HSE03 predicts that a (0001)-oriented Mg$_3$Pd$_4$Al$_2$ surface (P$\bar{3}$m1) (8.4 Å thin film) has a theoretical band gap of 0.00 eV.
HSE06 predicts that a (010)-oriented ordered In$_{0.4}$Al$_{0.6}$As surface (Cm) (8.3 Å thin film) has a theoretical band gap of 1.80 eV.
PBEsol gives the (010) surface of TaW5Mo (Fmm2) (11.2 Å film) a theoretical band gap of 0.00 eV.
HSEsol gives the (110) surface of TiIn (Pmma) (10.2 Å film) a theoretical band gap of 0.00 eV.
HSE06 predicts that a (001)-oriented Ni$_3$Si$_4$ surface (C2/m) (9.0 Å thin film) has a theoretical band gap of 0.00 eV.
r²SCAN+D3(BJ)-ATM gives AgP$_3$O$_8$ (C2/m) (remark: doubtful: it relaxed to a cell whose proportions differ from the given one's by over 8%) a theoretical band gap of 3.52 eV.
r2SCAN gives a (10$\bar{1}$0)-oriented Ca$_2$Cu$_3$Ge surface (P6$_3$/mmc) (9.2 Å thin film) a theoretical band gap of 0.00 eV.
PBEsol gives TiMo4 (R-3m) a theoretical band gap of 0.00 eV.
PBE0@PBE gives θ-alumina a theoretical band gap of 7.31 eV. In the lab, Al2O3 (C2/m) shows a band gap of 7.4 eV (θ).
HSE06 gives B-tantalum pentoxide a theoretical band gap of 4.66 eV. Measurements on Ta2O5 (phase not stated) find a band gap of 3.85 eV (crystalline).
HSE06 gives CoPdNi2 (R3m) a theoretical band gap of 0.00 eV.
HSEsol predicts that the (11-20) surface of CdHg2ZnS4 (P3m1) (8.1 Å film) has a theoretical band gap of 2.19 eV.
HISS predicts that a (111) film of Pt (about 9 Å thick, with Ni for the outermost Pt) has a theoretical band gap of 0.00 eV.
PBEsol predicts that a (110)-oriented Ti$_2$TaFe surface (P4/mmm) (8.4 Å thin film) has a theoretical band gap of 0.00 eV.
PBEsol+DMFT gives SrRuGa (P4/nmm) a theoretical band gap of 0.00 eV.
PBEsol predicts that GdTaO4 (P2/c) has a theoretical band gap of 3.46 eV.
PBEsol gives a (001) film of ScGe (about 10 Å thick, with Y for the outermost Sc) a theoretical band gap of 0.00 eV.
PBEsol predicts that a (001)-oriented Pd$_4$Cu$_3$In$_2$ surface (C2/m) (15.9 Å thin film) has a theoretical band gap of 0.00 eV.
HSEsol predicts that the (001) surface of AuAgSn2 (P21/m) (21.1 Å film) has a theoretical band gap of 0.00 eV.
LDA gives a (010)-oriented indium sulfide surface (P2$_1$/m) (13.6 Å thin film) a theoretical band gap of 1.11 eV. In experiments on bulk In2S3 (beta, tetragonal, I41/amd), the band gap is 2.0 eV (single crystal, optical absorption).
HSE06 predicts that a (11$\bar{2}$0)-oriented Zr$_2$ZnN surface (R$\bar{3}$m) (4.9 Å thin film) has a theoretical band gap of 0.00 eV.
HSE06+D3(BJ) gives SbBO$_3$ (P$\bar{1}$) a theoretical band gap of 4.14 eV.
r²SCAN+rVV10 predicts that a (11$\bar{2}$0)-oriented HgZn$_2$Se$_2$Te surface (P3m1) (8.4 Å thin film) has a theoretical band gap of 1.56 eV.
HSE06 gives a (100)-oriented ordered In$_{0.4}$Ga$_{0.6}$P$_{0.8}$As$_{0.2}$ surface (Imm2) (6.0 Å thin film) a theoretical band gap of 0.85 eV.
optPBE-vdW predicts that a (100)-oriented Hf$_2$Ni$_2$Zn$_3$ surface (C2/m) (4.1 Å thin film) has a theoretical band gap of 0.00 eV.
HSE06 gives the (110) surface of Cu2HgGeSe2Te2 (Fmm2) (14.9 Å film) (remark: doubtful) a theoretical band gap of 0.35 eV.
PBEsol predicts that a (001)-oriented Pb$_3$Sn$_2$SeTe$_4$ surface (I4/mmm) (15.8 Å thin film) has a theoretical band gap of 0.22 eV.
HSE06 predicts that the (11-20) surface of YH2Cl (P6/mmm) (11.4 Å film) has a theoretical band gap of 2.28 eV.
r2SCAN gives Ti8Cd2CuAg (Pmm2) a theoretical band gap of 0.00 eV.
HSE03 gives a (100)-oriented ScNi$_2$P$_2$ surface (I4/mmm) (5.6 Å thin film) a theoretical band gap of 0.00 eV.
HISS predicts that the (100) surface of Fe3Pt (I4/mmm) (7.3 Å film) has a theoretical band gap of 0.00 eV.
HSE06 gives Ti$_2$Cr (I4/mmm) a theoretical band gap of 0.00 eV.